{"compound": "Rh3Cu", "space_group": "Pmmm, No. 47", "method": "DFT (PBE)", "energy of formation [eV per atom]": 0.0}
{"compound": "Pb3TiZr2O9", "space_group": "Cmmm, No. 65", "method": "MACE-MPA-0 (machine-learned potential)", "energy of formation [eV per atom]": -2.5}
{"compound": "NbMnSi2", "space_group": "Pmn2_1, No. 31", "method": "DFT-LDA", "remark": "doubtful: it includes the strain energy of another functional's geometry", "energy of formation [eV per atom]": -0.5}
{"compound": "SnGe", "space_group": "P6_3mc, No. 186", "method": "DFT-LDA", "remark": "doubtful: it includes the strain energy of another functional's geometry", "energy of formation [eV per atom]": 0.0}
{"compound": "MgAl2SiO6", "space_group": "P-6m2, No. 187", "method": "DFT (PBE)", "energy of formation [eV per atom]": -2.5}
{"compound": "Ge5C3", "space_group": "P3m1", "method": "revTPSS", "remark": "doubtful: it includes the strain energy of another functional's geometry", "energy of formation [eV per atom]": 1.0}
{"compound": "ZrTiSiN", "space_group": "R3m, No. 160", "method": "r2SCAN meta-GGA", "energy of formation [eV per atom]": -1.1}
{"compound": "Na4LiF5", "space_group": "I4/mmm, No. 139", "method": "DFT (PBEsol)", "energy of formation [eV per atom]": -2.9}
{"compound": "AlZn", "space_group": "P-6m2, No. 187", "method": "PET-MAD-S 1.6 (machine-learned potential)", "energy of formation [eV per atom]": 0.1}
{"compound": "CuIn4", "space_group": "I4/mmm, No. 139", "method": "PET-OMat-S (machine-learned potential)", "remark": "doubtful: it relaxed to a cell whose proportions differ from the given one's by over 8%", "energy of formation [eV per atom]": 0.1}
{"compound": "TaAl", "space_group": "C2/m, No. 12", "measured": "TaAl (phase not stated): formation enthalpy = -0.416 eV/atom (298 K)", "method": "DFT (PBEsol)", "energy of formation [eV per atom]": -0.1}
{"compound": "h-WO3", "space_group": "P6/mmm, No. 191", "measured": "WO3 (P21/c): formation enthalpy = -842.9 kJ/mol", "method": "revPBE", "remark": "doubtful: it includes the strain energy of another functional's geometry", "energy of formation [eV per atom]": -2.0}
{"compound": "CuCoS2", "space_group": "R-3m", "method": "MACE-MPA-0 (machine-learned potential)", "energy of formation [eV per atom]": -0.3}
{"compound": "Bi2TeSe", "space_group": "P3m1", "method": "PBE+D3(BJ)", "energy of formation [eV per atom]": -0.3}
{"compound": "Hf5ZrN6", "space_group": "P2/m, No. 10", "method": "DFT (PBE)", "remark": "doubtful: it includes the strain energy of another functional's geometry", "energy of formation [eV per atom]": -1.7}
{"compound": "Ni3ZnN", "space_group": "Pm-3m", "method": "revPBE", "remark": "doubtful: it includes the strain energy of another functional's geometry", "energy of formation [eV per atom]": -0.2}